Compound  Space group  System  measured  Theory  Result
LaBi₂O₄I  P4/mmm  -  -  HSE06+D3  net moment 0.00 μB/atom
Ra₂BaAsAt₃  Pmmm  -  -  DFT-r2SCAN  energy of formation -1.63 eV/atom
Mn(BF₄)F  P4/n  -  -  r2SCAN+U+rVV10  calculated least direct gap 5.15 eV
Magnéli phase V₅O₉  -  -  -  r2SCAN+U  net moment 0.50 μB/atom
Li₂GeTeO₆  C2  -  -  DFT-r2SCAN  energy of formation -1.74 eV/atom
Cr₃NbO₈  P2₁/c  -  -  r2SCAN+U  energy of formation -2.40 eV/atom
YPt₄Ga  P6/mmm  -  -  DFT-r2SCAN  volume 17.9 Å³/atom
Lu₃H₂O₃F  P4₂mc  gap: HSE06, wavelength: 589, thickness: 500  -  an independent-particle absorption spectrum (r2SCAN+rVV10, shifted to HSE06's gap)  calculated height of the onset of absorption above the band gap 0.60 eV; spread of the onset of absorption between polarisations 0.01 eV; absorption coefficient at 589 nm 0.00 per μm; limiting solar efficiency of a film 500 nm thick 0.0 %; refractive index at 589 nm 2.03; birefringence at 589 nm 0.013
Be3H4ClF  P1  -  -  DFT-HSE06  volume 12.5 Å³/atom
GdCl₂  R3m  -  -  r2SCAN+D4  volume 26.5 Å³/atom
gorceixite (BaAl₃(HPO₄)(PO₄)(OH)₆)  Cm  -  -  r2SCAN+rVV10  energy of formation -2.35 eV/atom
ilmenite-type NaMnCl₃  -  -  density 2.62 g/cm³ (ilmenite type, 293 K, immersion in toluene)  r2SCAN+rVV10  density 2.70 g/cm³; energy above competing phases 5 meV/atom; cohesive energy 3.56 eV/atom
TlPb2Te4  P-3m1  no spin  -  r2SCAN+rVV10  calculated band gap 0.00 eV
CaCl₂  P6̄2m  -  CaCl2 (Pnnm): band gap 10.5 eV (single crystal, XPS and quantum yield)  DD-r2SCANH  calculated band gap 7.45 eV
LTO La₂NiO₄  -  -  -  DFT-r2SCAN  calculated least direct gap 2.07 eV
TlAuTe₂  P4/mbm  -  -  DFT-r2SCAN  density 8.26 g/cm³; energy above competing phases -13 meV/atom; cohesive energy 2.72 eV/atom
Pa₃RhPt₂P₃  P6̄m2  -  -  DFT-r2SCAN  net moment 0.00 μB/atom
LiTi₂Pt₃As₃  Cm  -  -  DFT-r2SCAN  volume 17.5 Å³/atom
Tl₃CrBrCl₄  I4/mcm  -  -  r2SCAN+U+rVV10  density 5.76 g/cm³; energy above competing phases 92 meV/atom
Cd₂(OH)₃F  Imm2  -  -  r2SCAN+D4  energy of formation -1.41 eV/atom
Gd₂O₂Se  P3̄m1  -  volume 17.81 Å³/atom (diffraction)  DFT-r2SCAN  volume 18.0 Å³/atom
Th₂Te₂BrCl₃  Cm  -  -  r2SCAN+rVV10  density 6.07 g/cm³; energy above competing phases 53 meV/atom; cohesive energy 4.89 eV/atom
LiMgAlAs₂  P4̄m2  -  -  DFT-HSE06  calculated least direct gap 1.51 eV
AgNi₂Cl₇  P3̄  -  -  DFT-r2SCAN  energy of formation -0.75 eV/atom